Crystal  Space group  Case  Method  Remark  Result  lab value
cubic Ag6 As1 O8 P1  P23  at p = 8 GPa  DFT-PBE  -  calculated E_g 0.00 eV  -
AgSbTe2  P42/mmc  -  DFT (r2SCAN)  -  volume per atom 28.0 A^3/atom  AgSbTe2 (P4/mmm): volume = 27.91 Å³/atom (293 K, diffraction)
hexagonal N1 Zr1  P6_3/mmc  -  PET-OMat-S (machine-learned potential)  without LO-TO splitting  top zone-centre optical mode 618 cm⁻¹  -
hexagonal Bi1 Rb1 Te2  P6_3/mmc  -  DFT-PBE  -  calculated E_g 1.05 eV  -
cubic Al1 Au1 Zn1  F-43m  -  rSCAN  -  electronic DOS in a window of about ±0.2 eV centered on the Fermi energy 0.327 states/eV per atom; average v_F 12.50 10⁵ m/s  -
orthorhombic Br1 Cl1 Cs1 I1 Pb1  Pmmm  +4.5% shear, axes [010] and [100]  MACE-MPA-0 (machine-learned potential)  -  energy relative to the unstrained structure 1.784 meV/atom; shear stress component 0.286 GPa  -
monoclinic Ag1 Cu1 S2  P2_1/c  -2.4% isotropic strain within the (001) plane  PBE+D3  -  calculated E_g 0.00 eV  -
cubic C4 Nb1 Ta3  Pm-3m  +2.4% isotropic strain within the (001) plane  DFT (r2SCAN)  doubtful: it includes the strain energy of another functional's geometry  energy relative to the unstrained structure 27.52 meV/atom  -
hexagonal Cr1 Si2  P6_422  uniaxial [0001] strain of +2.4%  DFT-PBEsol  -  lowest zone-center optical phonon frequency (negative if imaginary) 203.7 cm⁻¹  -
MgCo3O4  P3m1  -  PET-OMat-S (machine-learned potential)  -  incompressibility 128 GPa  -
Ta2Nb4AsP5  Cm  -  PET-MAD-S 1.6 (machine-learned potential)  -  E_f -1.02 eV atom⁻¹  -
orthorhombic Hf1 Ti3  Pmmm  -  PET-OMat-S (machine-learned potential)  -  volume per atom 18.6 A^3/atom  -
CsCoCl3  P63/mmc  at 1 GPa  DFT-PBE  doubtful: the average over energy may be far from the value at the Fermi level itself, and can even change the other way  electronic DOS in a window of about ±0.2 eV centered on the Fermi energy 0.750 states/eV per atom  -
tetragonal C1 N1 Ti1 Zr1  P4/mmm  uniaxial [100] strain of +3%  DFT (r2SCAN)  -  c-axis length 4.413 Å; ρ_calc 5.910 g/cm³; nearest-neighbor distance averaged over all atoms 2.207 Å; shortest bond length from N to its first coordination sphere 2.207 Å; distance from N to its farthest first-shell neighbor 2.293 Å; mean transverse strain ε_trans -0.587 %  -
trigonal Al10 Ti1 W1  P312  -  DFT-PBE  -  ρ_calc 4.380 g/cm³; nearest-neighbor distance averaged over all atoms 2.776 Å; lattice constant a 4.935 Å; c-axis length 9.013 Å; avg. NN distance at the Ti site (12 neighbors) 2.829 Å  -
monoclinic Al3 Ga5 N8  Cm  uniaxial [001] strain of +0.75%  DFT-PBEsol  -  harmonic mean of the directional hole effective masses 0.548 m_0; energy relative to the unstrained structure 0.546 meV/atom; uniaxial stress (+ tensile, − compressive) 2.231 GPa  -
α-cristobalite SiO2  P41212  +1.2% uniaxial strain along [100]  PET-MAD-S 1.6+D3(BJ) (machine-learned potential)  -  energy relative to the unstrained structure 0.403 meV/atom; uniaxial stress (+ tensile, − compressive) 0.795 GPa  -
rhombohedral As1 C1 V1 W1  R3m  -  PET-OMAD-S (machine-learned potential)  without LO-TO splitting  top zone-centre optical mode 702 cm⁻¹  -
tetragonal As2 Ga1 In4 Sb3  I-4m2  -  hybrid DFT (HSE06)  -  calculated E_g 0.00 eV  -
orthorhombic Hf1 N1 Ti1  Cmmm  -  DFT (r2SCAN)  -  distance from N to its farthest first-shell neighbor 2.215 Å  -
Zn3TlPAs2  P-6m2  -  DFT-PBEsol  -  volume per atom 21.1 A^3/atom  -
orthorhombic Hf1 O4 V1  Pmc2_1  -  MACE-MPA-0 (machine-learned potential)  -  volume per atom 18.9 A^3/atom  -
trigonal Ge7 Si1  P3m1  -  PET-MAD-S 1.6 (machine-learned potential)  -  E_f 0.01 eV atom⁻¹  -
rhombohedral Cl3 Cs2 I3 Tl2  R3m  +0.5% isotropic strain within the (0001) plane  SevenNet-l3i5 (machine-learned potential)  -  energy relative to the unstrained structure 0.122 meV/atom; average in-plane normal stress (+ tensile, − compressive) 0.091 GPa  -